First-principles data

Measurements on Cu (Fm-3m) find a shear modulus of 48 GPa (bulk), a Young's modulus of 120 GPa (fcc), a C11 of 168 GPa (fcc, single crystal, 298 K) and a C12 of 123.9 GPa (single crystal, 298 K). At the GGA-PBE level, Cu in Fm-3m shows an electronic density of states near the Fermi level (within about 0.2 eV) of 0.293 states/eV per atom, a ⟨vF⟩ of 11.26 10⁵ m/s, a GH of 53.27 GPa, a modulus of elasticity (Hill average) of 142.4 GPa, an elastic tensor component C11 of 179.8 GPa and an elastic tensor component C12 of 128.7 GPa.

At the GGA-PBEsol level, MoAs (molybdenum monoarsenide) in P6₃/mmc shows a volume per atom of 15.8 Å^3/atom.

At the GGA-PBE level, BiSbS3 in Pmc21 (remark: doubtful) shows an electron band mass of 0.38 m0.

In the lab, CdSnO3 (phase not stated) shows a bulk modulus of 185 GPa. According to SevenNet-l3i5 (machine-learned potential), CdSnO₃ (cadmium metastannate) in C2/m has a bulk elastic modulus of 98 GPa.

According to GGA-PBEsol, In₂Ga₂AlN₅ in R3̄m has an electron band mass of 0.26 m0.

At the DFT-LDA level, AsF₅ (arsenic pentafluoride) in I4/m ((001) biaxial strain, ε = +1.6%) shows a calculated minimum direct band gap of 4.379 eV.

At the GGA-PBEsol level, CaIn₂Se₄ in I4̄2m shows a calculated E_gap of 0.95 eV.

At the GFN1-xTB (tight binding) level, ZrTi₃O₈ in C222 (-3% uniaxial strain parallel to [001]) shows a volume per atom of 10.8 Å^3/atom.

At the CHGNet 0.3.0 (machine-learned potential) level, HfZrSiO₆ in P3m1 shows a lowest Γ-point phonon frequency excluding acoustic modes (imaginary reported as negative) of -410.3 cm^-1.

At the PET-OMAD-S (machine-learned potential) level, beta-Sn3N4 in P63/m (remark: without LO-TO splitting) shows a maximum zone-center phonon frequency (no LO-TO splitting) of 755 cm^-1.

According to r2SCAN meta-GGA, LaYSc2O6 in R32 has a unit cell dimension a of 5.709 angstrom, a c-axis length of 13.76 angstrom, a ρ_calc of 5.306 g/cm³ and a mean NN distance of 2.125 angstrom.

Experiment gives KNbO3 (orthorhombic perovskite, Amm2) a formation enthalpy of -1336 kJ/mol (powder, 298 K, oxide melt solution calorimetry with thermochemical cycle). At the GGA-PBE level, KNbO₃ (potassium niobate) in P4mm shows a formation energy of -2.55 eV per atom.

According to GGA-PBEsol, Mn₂AlSb₃ in P6̄m2 (at 9 GPa) (remark: doubtful) has an electronic density of states near the Fermi level (within about 0.2 eV) of 0.556 states/eV per atom.

According to PET-MAD-S 1.6 (machine-learned potential), ScInN₂ in C2/m (under +1.12% shear between [100] and [010]) has a strain energy Es of 0.417 meV atom⁻¹ and a stress in shear of 1.063 GPa.

At the LAK level, In₄P₂AsSb in R3m ((0001) biaxial strain, ε = +1.6%) shows a strain energy Es of 5.075 meV atom⁻¹ and a mean in-plane stress σ∥ (positive = tensile) of 1.748 GPa.

At the DFT-LDA level, Sb2S3 in R-3m shows an elastic tensor component C44 of 39.74 GPa and a Hill-averaged Poisson ratio of 0.234.

According to DFT-LDA, Sn₂Si₃C₄Ge in P3m1 ((0001) biaxial strain, ε = -1.5%) has an electronic density of states near the Fermi level (within about 0.2 eV) of 0.147 states/eV per atom.

According to HSE06@PBE, In₃Ga₂AlN₆ in P3m1 has a calculated E_gap of 1.20 eV.

At the GGA-PBE level, NbZrSi₂O₈ in I4̄m2 ((110) biaxial strain, ε = -1.5%) (remark: doubtful) shows an electronic density of states near the Fermi level (within about 0.4 eV) of 0.226 states/eV per atom.

At the GGA-PBE level, Au₃Cd in Pm3̄m shows a lowest Γ-point phonon frequency excluding acoustic modes (imaginary reported as negative) of 65.03 cm^-1.

At the GGA-PBE level, Zr₂Mn₁₂GaSn₁₁ in P6̄m2 shows a net spin moment of 0.99 μB/atom.

Experiment gives unstrained BN (hexagonal layered, P63/mmc) a band gap of 6.08 eV (two-photon excitation spectroscopy). At the DFT-LDA level, BN (boron nitride) in Fmm2 ((010) biaxial strain, ε = +1.5%) shows a calculated E_gap of 3.08 eV.

At the SevenNet-0 (machine-learned potential) level, Sn₂Si₃ in Cm ((001) biaxial strain, ε = +2%) shows a strain energy Es of 4.436 meV atom⁻¹ and a mean in-plane stress σ∥ (positive = tensile) of 1.363 GPa.

At the GGA-PBE level, YSmCuO₄ in I4mm shows a calculated E_gap of 0.00 eV.